Computed values

Task: estimate the r²SCAN+D3(BJ) result for Al4S2SeTe (R3m) (at 1 GPa).
Answer: volume 24.0 Å³ per atom

Task: estimate the r²SCAN+D3(BJ) result for GaSeF (P21/m).
Answer: volume 20.8 Å³ per atom

Q: What does DFT-PBEsol give for PtAu<sub>3</sub> (P4/mmm, #123)?
A: The volume is 16.5 Å³ per atom.

Q: What does PET-OMAD-S (machine-learned potential) give for TaInS<sub>2</sub> (P-6m2, #187)?
A: The volume is 20.1 Å³ per atom.

Task: estimate the HISS+SOC result for Zr<sub>6</sub>CSb (R-3, #148).
Answer: volume 20.8 Å³ per atom

Q: What does DFT-r2SCAN give for Na2ZrCl6 (I4/m)?
A: The volume is 27.5 Å³ per atom.

Task: estimate the MACE-MPA-0 (machine-learned potential) result for Ta<sub>2</sub>CrIr (P4/mmm, #123).
Answer: volume 15.4 Å³ per atom

Q: What does DFT-PBEsol give for CdZn<sub>2</sub>S<sub>2</sub>Te (Imm2, #44)?
A: The volume is 23.6 Å³ per atom.

Q: What does AM05 give for CaC<sub>4</sub>O<sub>4</sub> (I4<sub>1</sub>/amd, #141)?
A: The volume is 13.7 Å³ per atom.

Q: What does DFT-PBEsol give for RhSn<sub>2</sub> (Fm-3m, #225)?
A: The volume is 21.0 Å³ per atom.
As measured, RhSn2 (I4/mcm) has a volume of 19.37 Å³/atom (diffraction).

Task: estimate the HSE12 result for MgPt<sub>2</sub>Si<sub>2</sub> (C2/m, #12).
Answer: volume 16.3 Å³ per atom

Task: estimate the DFT-HSE06 result for Ti<sub>4</sub>Bi<sub>2</sub>Sb<sub>5</sub>As (Amm2, #38) (-1.2% isotropic strain within the (010) plane).
Answer: volume 20.9 Å³ per atom

Q: What does r²SCAN-L give for MoP<sub>2</sub> (Cmc2<sub>1</sub>, #36) (-1% strain applied along the [100] axis)?
A: The volume is 14.8 Å³ per atom.

Task: estimate the HSE12s+SOC result for TaSi (P-6m2, #187).
Answer: volume 15.7 Å³ per atom

Task: estimate the MACE-MPA-0 (machine-learned potential) result for Al<sub>4</sub>P<sub>3</sub>As (P-4m2, #115).
Answer: volume 21.3 Å³ per atom

Task: estimate the DFT-PBEsol result for Au<sub>3</sub>NbSeTe<sub>3</sub> (R3m, #160).
Answer: volume 28.9 Å³ per atom

Task: estimate the SevenNet-l3i5 (machine-learned potential) result for Y<sub>3</sub>RuZn<sub>2</sub> (P4/mmm, #123).
Answer: volume 21.8 Å³ per atom

Q: What does DFT-PBEsol give for Mn4CP (I422)?
A: The volume is 9.4 Å³ per atom.

Task: estimate the HISS result for Si<sub>6</sub>CSn<sub>2</sub>Ge<sub>3</sub> (C2, #5) (-1.6% isotropic strain within the (001) plane).
Answer: volume 19.8 Å³ per atom

Q: What does rMS-RPBEl give for V5WC3 (P3m1)?
A: The volume is 11.1 Å³ per atom.

Q: What does DFT-r2SCAN give for Ti<sub>3</sub>Zn<sub>2</sub>NiInAl<sub>2</sub> (Amm2, #38)?
A: The volume is 15.4 Å³ per atom.

Q: What does GFN1-xTB (tight binding) give for PbSi<sub>7</sub>C<sub>8</sub> (F-43m, #216)?
A: The volume is 11.9 Å³ per atom.

Q: What does DFT-HSE06 give for rock-salt ZrC?
A: The volume is 12.9 Å³ per atom.
Measurements on it find a volume of 12.98 Å³/atom (298 K, diffraction).

Task: estimate the rVV10 result for GaSe (C2/m, #12).
Answer: volume 25.6 Å³ per atom
When GaSe (P63/mmc) is measured, the volume is 24.24 Å³/atom (diffraction).

Task: estimate the PET-MAD-S 1.6 (machine-learned potential) result for V4W (R-3m).
Answer: volume 14.1 Å³ per atom

Task: estimate the PET-OMat-S (machine-learned potential) result for Ca<sub>2</sub>PtAu (Amm2, #38).
Answer: volume 24.5 Å³ per atom

Task: estimate the DFT (LDA) result for Al<sub>3</sub>N<sub>2</sub>P (Imm2, #44) (-1.6% isotropic strain within the (001) plane).
Answer: volume 12.7 Å³ per atom

Task: estimate the PET-OMat-S (machine-learned potential) result for Ti<sub>5</sub>WGa<sub>2</sub> (I4/mmm, #139).
Answer: volume 16.2 Å³ per atom

Q: What does DFT-r2SCAN give for W<sub>2</sub>NbIr (Ama2, #40)?
A: The volume is 16.0 Å³ per atom.

Q: What does DFT-HSE06 give for Cu<sub>2</sub>SnS<sub>3</sub> (Cc, #9)?
A: The volume is 20.3 Å³ per atom.
Measurements on it find a volume of 20.11 Å³/atom (diffraction).

Task: estimate the DFT-r2SCAN result for Ba<sub>3</sub>SrPt<sub>2</sub>I<sub>2</sub> (Pm, #6).
Answer: volume 36.3 Å³ per atom

Task: estimate the BLYP result for Tl<sub>2</sub>SrPbBr<sub>6</sub> (R3, #146).
Answer: volume 42.9 Å³ per atom